{"formula": "CuNiO2", "sg": "Cmcm", "xc": "HSE06 fit to orders, Monte Carlo", "remark": "classical, and 479 K with the quantum factor", "Néel point from a fit to magnetic orders with the HSE06 hybrid functional [K]": 193}
{"formula": "vanadium monoxide (VO)", "sg": "Pbcm", "case": "transition: Néel", "xc": "HSE06 fit to orders, Monte Carlo", "remark": "from a model that lacks a coupling along its rows", "Néel point from a fit to magnetic orders with the HSE06 hybrid functional [K]": 947}
{"formula": "LiMnAs", "sg": "P4/nmm", "xc": "HSE06 fit to orders, Monte Carlo", "remark": "classical, and 850 K with the quantum factor", "Néel point from a fit to magnetic orders with the HSE06 hybrid functional [K]": 590, "experimental value": "Néel temperature 373.8 K (by neutron diffraction, on a powder)"}